Calculated properties

zirconium diselenide in #137 by DFT-r2SCAN => calculated lowest direct band-gap energy E_dir 0.836 eV; vs measured: ZrSe2 (P-3m1): smallest direct gap = 1.61 eV
HgPNI2 in #38, P = 1 GPa by DFT (LDA) => calculated lowest direct band-gap energy E_dir 1.026 eV
M'-yttrium tantalate in #13 by PBE0 => calculated lowest direct band-gap energy E_dir 6.788 eV; vs measured: YTaO4 (C2/c): band gap = 5.0 eV (transmittance)
ordered InGa0.5Al0.5S3 in #187 by DFT-HSE06 => calculated lowest direct band-gap energy E_dir 1.117 eV
NaSnFBr2 in P4/mmm by DFT-PBE => calculated lowest direct band-gap energy E_dir 0.637 eV
lead bromide iodide in #129 by GW (G0W0@PBE) => calculated lowest direct band-gap energy E_dir 2.597 eV
ordered W0.75Mo0.25O3 in #107, P = 12 GPa by HSE06@PBE => calculated lowest direct band-gap energy E_dir 2.049 eV
MgSiSb2O8 in #38 by HSE06@PBE => calculated lowest direct band-gap energy E_dir 2.993 eV
yttrium nitride in #187 by DFT-r2SCAN => calculated lowest direct band-gap energy E_dir 0.192 eV; vs measured: YN (Fm-3m): smallest direct gap = 1.45 eV (powder, optical absorption edge)
cesium telluride in #225 by r²SCAN+rVV10 => calculated lowest direct band-gap energy E_dir 2.528 eV; vs measured: Cs2Te (Pnma): band gap = 3.3 eV
YInF6 in P4/mmm, -1.5% biaxial strain in the (110) plane by r²SCAN+SOC => calculated lowest direct band-gap energy E_dir 5.885 eV
iron diboride in #62 by DFT-HSE06 => calculated lowest direct band-gap energy E_dir 1.415 eV
cubic ZrO2 in Fm-3m by DFT (LDA) => calculated lowest direct band-gap energy E_dir 3.702 eV; vs measured: ZrO2 (monoclinic, P21/c): smallest direct gap = 5.3 eV (electron energy loss spectroscopy)
SnSi13 in #146 by GFN1-xTB (tight binding) => calculated lowest direct band-gap energy E_dir 0.977 eV
ordered MoS1.5Se0.5 in #187 by PBE+D3(BJ) => calculated lowest direct band-gap energy E_dir 1.002 eV
MgSnO2 in Pmm2, on the lattice of CdSnO2 by DFT (LDA) => calculated lowest direct band-gap energy E_dir 1.608 eV
ordered Hg0.5Zn0.5Te in #160 by HSE06@PBE => calculated lowest direct band-gap energy E_dir 0.797 eV
MgCdPI in #156, biaxial ε_∥ = -0.5%, (0001) plane by DFT-HSE06 => calculated lowest direct band-gap energy E_dir 1.171 eV
gallium arsenide by GW (G0W0@PBE) => calculated lowest direct band-gap energy E_dir 0.580 eV; vs measured: band gap = 1.43 eV (zincblende)
ordered Zr0.5Ti2.5N2O3 in #8 by DFT-r2SCAN => calculated lowest direct band-gap energy E_dir 2.042 eV
InTe in P-6m2, +1.5% biaxial strain in the (0001) plane, other dimensions held by PBE0 => calculated lowest direct band-gap energy E_dir 1.208 eV; vs measured: unstrained InTe (tetragonal TlSe-type, I4/mcm): band gap = 0.4 eV (77 K, scanning tunnelling spectroscopy)
BiSbSe3, sheet, -1% uniaxial strain along a shortest lattice vector by HSE06@PBE => calculated lowest direct band-gap energy E_dir 1.490 eV
chalcopyrite copper gallium diselenide by DFT-HSE06 => calculated lowest direct band-gap energy E_dir 1.359 eV; vs measured: band gap = 1.7 eV (chalcopyrite, 298 K)
GaB2N2P in #156 by LAK => calculated lowest direct band-gap energy E_dir 1.158 eV
strontium nitride bromide in #166, cell parameters taken from Ba2NBr by HSE06@PBE => calculated lowest direct band-gap energy E_dir 2.426 eV
monoclinic wolframite scandium niobate by HSEsol => calculated lowest direct band-gap energy E_dir 5.150 eV; vs measured: band gap = 4.8 eV (monoclinic wolframite-type, powder, UV-vis diffuse reflectance)
CdHgZn2S4 in Cm, -3% biaxial strain in the (100) plane by TPSS => calculated lowest direct band-gap energy E_dir 0.950 eV
Lu2TaPO8 in Cm by HSE06+D3(BJ) => calculated lowest direct band-gap energy E_dir 4.965 eV
CdZn3Te4 in Amm2 by DFT-r2SCAN => calculated lowest direct band-gap energy E_dir 1.340 eV
ScInN2 in P4/mmm by DFT-HSE06 => calculated lowest direct band-gap energy E_dir 1.835 eV
ordered Sn0.5Si0.5SeF in #31, cell parameters taken from SnSiS2F2 by rev-vdW-DF2 => calculated lowest direct band-gap energy E_dir 1.006 eV
Pb2SnTiO6 in #99 by PBE0 => calculated lowest direct band-gap energy E_dir 4.026 eV